Calculated properties

PBEsol run on trigonal BaLaPd2P2 (11-20) in #164, 10.5-Å-thick slab finished: calculated band gap = 0.00 eV
HSE06 run on orthorhombic Cd2HgTe3 in #31 finished: calculated band gap = 0.85 eV
HSE06 run on tetragonal HfTi3Pd2 in #99 finished: calculated band gap = 0.00 eV
HSE06 run on triclinic BeZn3HgTe5 in #1 finished: calculated band gap = 2.05 eV
HSE06 run on trigonal RhGe4 (10-10) in #152, 8.9-Å-thick slab finished: calculated band gap = 0.00 eV [experiment: bulk RhGe4 (hexagonal, P3121): band gap = 0 eV (a metal, no gap)]
HLE16 run on CaLaAgTe3 in P21/m, (110) surface, 7.7 Å film finished: calculated band gap = 0.43 eV
HSE06 run on monoclinic PbSnBeSe3 in #11 finished: calculated band gap = 0.53 eV
HSE12s run on monoclinic TaWMo3S10 in #8 finished: calculated band gap = 0.00 eV
HSE06 run on tetragonal RbLi2F3 (100) in #139, 5.8-Å-thick slab finished: calculated band gap = 7.35 eV
PBEsol run on tetragonal La5Ag4Cu (101) in #123, 14.5-Å-thick slab finished: calculated band gap = 0.00 eV
r2SCAN run on PdCuZnAl, film, in (110) orientation,, film thickness ~11 Å finished: calculated band gap = 0.00 eV
HSE06 run on tetragonal Cs2RuO2Cl4 (100) in #139, 7.2-Å-thick slab finished: calculated band gap = 3.21 eV
PBEsol run on trigonal AgCu2 (11-20) in #164, 5.4-Å-thick slab finished: calculated band gap = 0.00 eV
PBEsol run on GaTaO4 in C2/m, (001) surface, 19.1 Å film finished: calculated band gap = 3.59 eV [experiment: bulk GaTaO4 (P2/c): band gap = 4.61 eV (powder, diffuse reflectance)]
PBEsol+DMFT run on VPd3 in P63/mmc, (0001) surface, 4.4 Å film finished: calculated band gap = 0.00 eV
HSE06 run on tetragonal HfPtPdCu (100) in #119, 4.0-Å-thick slab finished: calculated band gap = 0.00 eV
HISS run on Ti3Cu2 in I4/mmm, (110) surface, 8.7 Å film finished: calculated band gap = 0.00 eV
r2SCAN run on cubic MgS2 (001) in #205, 12.1-Å-thick slab finished: calculated band gap = 2.81 eV
HSE06 run on tetragonal Nb5Ru3 in #123 finished: calculated band gap = 0.00 eV
HSE06 run on CaPd4In2, film, in (100) orientation,, slab thickness of about 8 Å, indexed in the ordered cell, In atoms nearest the surface replaced with Ga finished: calculated band gap = 0.00 eV
HSE06 run on V2Ti2O7 in P-1 (remark: doubtful: the cells may be in different spin or electronic states, so their differences needn't come from the stated change) finished: calculated band gap = 1.56 eV
HISS run on orthorhombic Ca2BN2F in #62 finished: calculated band gap = 4.75 eV
HSE06 run on Nb3WMo2, (001) film, about 14 Å thick ({110} on the underlying cubic axes), with Si for the outermost Mo finished: calculated band gap = 0.00 eV
GAM run on orthorhombic Ba4CuAu3As4 in #44 finished: calculated band gap = 0.00 eV
r2SCAN run on cubic W3Cr (110) in #225, 6.5-Å-thick slab finished: calculated band gap = 0.00 eV
HISS run on hexagonal YNi6Ge6 (10-11) in #191, 7.7-Å-thick slab finished: calculated band gap = 0.00 eV
HSE06+D3(BJ) run on triclinic InSb3S2Te4 in #1 finished: calculated band gap = 0.64 eV
r2SCAN run on TiNi2Ga in P4/mmm finished: calculated band gap = 0.00 eV
r2SCAN+SOC run on rhombohedral AuIn2Sn2Sb (11-20) in #166, 10.7-Å-thick slab finished: calculated band gap = 0.00 eV
TM run on hexagonal Y3Au2Ag3 in #189 finished: calculated band gap = 0.00 eV
TM run on α-cristobalite GeO2 (100), 5.0-Å-thick slab finished: calculated band gap = 3.85 eV [experiment: bulk GeO2 (rutile, P42/mnm): optical gap = 5.35 eV (direct-allowed transition)]
HSE06+D3(BJ) run on MgZn2O3, (10-10) film, about 10 Å thick ({211} on the underlying cubic axes), with Cd for the outermost Zn finished: calculated band gap = 0.00 eV